GW (G0W0@PBEsol) gives 3R-WS2 (space group R3m) a calculated E_g of 1.29 eV. Experimentally, WS2 (R3m) has an optical gap of 2.07 eV (3R). HSE06@PBE predicts that trigonal Cd4Zn2S3Se3 (space group P3m1) has a calculated E_g of 1.62 eV. HSE06@PBE predicts that monoclinic ordered Sn0.5Ge1.5SiN4 (space group Pm) has a calculated E_g of 3.58 eV. LDA gives rhombohedral Bi2Te2S (space group R-3m) (under biaxial strain of +2.4% in the (0001) plane) a calculated E_g of 0.00 eV. As measured, unstrained Bi2Te2S (R-3m) has a band gap of 0.22 eV (polycrystal, from the Seebeck coefficient against temperature). rSCAN gives Sr2MnO3Cl (space group P4/nmm) (spins ferromagnetic) a calculated E_g of 0.00 eV. PBE predicts that orthorhombic NbMoAs2 (space group Pmm2) (under biaxial strain of +3% in the (010) plane) has a calculated E_g of 0.00 eV. HSE06@PBE predicts that monoclinic ordered YGa0.5Al0.5P2 (space group Cm) has a calculated E_g of 1.58 eV. HSE06@PBE predicts that cristobalite-type boron arsenate (under biaxial strain of +3% in the (001) plane, other dimensions fixed) has a calculated E_g of 6.24 eV. r²SCAN predicts that 3R-CuRhO2 has a calculated E_g of 0.99 eV. When CuRhO2 (R-3m) is measured, the band gap is 1.9 eV (3-layer polytype, powder, absorption edge in diffuse reflectance). PW91 predicts that rhombohedral lithium scandium tetrafluoride (LiScF4) (space group R-3m) has a calculated E_g of 5.91 eV. PBE gives tetragonal hafnium dioxide (HfO2) (space group P42/mnm) (lattice fixed to that of NbO2) a calculated E_g of 3.31 eV. Experiment gives unstrained HfO2 (amorphous) a band gap of 5.7 eV (electron energy loss spectroscopy). r2SCAN0 predicts that Pb2TiSnO6 (space group Pmm2) (+1.5% biaxial strain in the (010) plane, other dimensions held) has a calculated E_g of 3.97 eV. rev-vdW-DF2 predicts that B2NP (space group P-6m2) (on the lattice of B2NAs) has a calculated E_g of 0.00 eV. HSE06 predicts that hexagonal indium(II) telluride (InTe) (space group P63/mmc) (under biaxial strain of -1.2% in the (0001) plane) has a calculated E_g of 0.77 eV. When InTe (P63/mmc) is measured, the band gap is 2.1 eV (film, 1 layer, scanning tunnelling spectroscopy). LDA gives orthorhombic ordered Cd0.5Zn0.5O (space group Pmc21) (+1% strain applied along the [001] axis) a calculated E_g of 0.00 eV. PBE gives a sheet of BiSbSeTe2 a calculated E_g of 0.71 eV. GW (G0W0@PBE) predicts that anatase-type stannic oxide (+2% strain applied along the [001] axis) has a calculated E_g of 3.35 eV. In the lab, unstrained SnO2 (phase not stated) shows a band gap of 3.6 eV (bulk, approximate). SCAN predicts that MgAl2CGe (space group P3m1) (+2.4% uniaxial strain along [0001], other dimensions held) has a calculated E_g of 0.00 eV. GFN1-xTB (tight binding) predicts that Chevrel-phase Mo6AgS8 (+1.5% strain applied along the [1-100] axis) has a calculated E_g of 0.00 eV. In the lab, unstrained Mo6AgS8 (Chevrel, R-3) shows a band gap of 0 eV (a metal, no gap). HSE06@PBE gives Tl12NFBr8 (space group P4/m) (+1.5% shear strain between [001] and [100]) a calculated E_g of 1.68 eV. r²SCAN predicts that VSn3S7Se (space group P3m1) (+1% biaxial strain in the (0001) plane) has a calculated E_g of 0.00 eV. LAK gives trigonal Au3InPd4 (space group P-3m1) a calculated E_g of 0.00 eV. PBEsol predicts that orthorhombic NaTiSSe (space group Pmm2) (under biaxial strain of +3% in the (001) plane) has a calculated E_g of 0.00 eV. PBEsol predicts that cubic B4PN3 (space group P-43m) has a calculated E_g of 1.52 eV.